Simulation summary

Within DFT (r2SCAN), Ga substituting for Al (site 6 of 7) in Ti4ZnAl11 (space group P4mm) (4.55% Ga) is found to have a mean density of states in a window of roughly ±0.4 eV centred on EF of 0.344 states/eV per atom.

Within r²SCAN+D4, Cu replacing Zn in ZnLiNaO2 (space group #156) (1 in every 9 substituted) is found to have a total magnetization of the cell of 1 μ_B and a largest local magnetic moment (spin contribution) of 0.615 μ_B.

Pb substituting for Si (4-fold site) in La2Cu4ZnSi3 (space group C222) (1 in 9) was studied in hybrid DFT (HSE06), where its mean density of states in a window of roughly ±0.4 eV centred on EF equals 0.334 states/eV per atom.

Sb substituting for Se (site 1 of 9) in Hf3Zr2SSe9 (space group P3m1) (1 in 36) was studied in HSE06+D3(BJ) (remark: doubtful: it includes the strain energy of another functional's geometry), where its substitution energy E_sub equals 2.85 eV.

Within MS-PBEl, Mn substituting for Hg in HgTe (space group F-43m) (1 in 16) (remark: doubtful: it includes the strain energy of another functional's geometry) is found to have a substitution energy E_sub of -0.30 eV.

A neutral Cu interstitial defect in Cd2CaCs2S4 (space group #12) (36-atom supercell) was studied in DFT (r2SCAN), where its maximum change in position of a host atom equals 0.486 Å.

Within DFT (r2SCAN), Te replacing I (site 1 of 2) in CrCsI3 (space group #60) (1 in every 24 substituted) is found to have a total magnetization of the cell of 31 μ_B and a largest local magnetic moment (spin contribution) of 3.805 μ_B.

A (110) slab of antifluorite Li2S (4.0-Å-thick slab) was studied in HSE06@PBE, where its calculated minimum direct band gap equals 4.334 eV.

InCdRbCl6 (space group #149) was studied in HISS (remark: doubtful), where its hole conductivity effective mass (directional harmonic mean) equals 6.983 m_0.

Within vdW-DF3-opt1, a (100) slab of Sc2Se (space group #62) (7.2-Å-thick slab) is found to have a vacuum work function of 3.63 eV.

Within sX-LDA, the (010) surface of Sc2In2GaN5 (space group Immm) (6.8 Å film) is found to have an ionisation energy of 4.66 eV.

Within hybrid DFT (HSE06), a (10-10) slab of Sn6CuAu2Ni3 (space group #162) (18.3-Å-thick slab) is found to have a vacuum work function of 4.59 eV.

A free-standing 2D crystal of ZrTeS4 (space group #12) (3L) was studied in GLLB-SC (remark: doubtful), where its electron band mass equals 0.36 m_0.

Pd3Hf5 (space group #123) was studied in MACE-MPA-0 (machine-learned potential), where its V/N equals 19.2 Å³ per atom.

A (11-20) slab of CuSrBaGe (thickness: approx. 9 Å, indexing: ordered cell, substitution: Li for outermost Ba) was studied in SOGGA (remark: doubtful), where its net magnetic moment μ equals 0.04 μB/atom.

A (11-20) slab of Sn2Ni4YLa (space group #187) (10.9-Å-thick slab) was studied in DFT (r2SCAN), where its mean density of states in a window of roughly ±0.2 eV centred on EF equals 0.784 states/eV per atom.

A (001) slab of Co2Rh (space group #129) (10.4-Å-thick slab) was studied in DFT (r2SCAN), where its vacuum work function equals 4.89 eV.

A (110) slab of Cu2YMg (space group #225) (4.6-Å-thick slab) was studied in hybrid DFT (HSE06) (remark: doubtful: it includes the strain energy of another functional's geometry), where its surface energy γ equals 1.07 J m-2.

N replacing S (3-fold site) in CoS2Cl2 (space group #12) (1 in every 12 substituted) was studied in DD-RSH-CAM, where its total magnetization of the cell equals 1 μ_B.

CoBaO2 (space group #152) was studied in DFT-PBEsol, where its V/N equals 15.7 Å³ per atom. As measured, CoBaO2 (P3121) has a volume of 16.62 Å³/atom (diffraction).

Within HISS+SOC, InAl4Sb5 (space group I-4) is found to have a calculated minimum direct band gap of 2.069 eV.

A (100) slab of Ba2Ca2SbBiS (space group #107) (10.4-Å-thick slab) was studied in mBEEF, where its electron affinity (EA) equals 1.93 eV.

Within hybrid DFT (HSE06), Al4CuPdY2 (space group #38) is found to have a calculated band gap Eg of 0.00 eV.

Within hybrid DFT (HSE06), a (10-11) slab of Cu3Ag2 (space group #166) (9.4-Å-thick slab) is found to have a vacuum work function of 4.19 eV.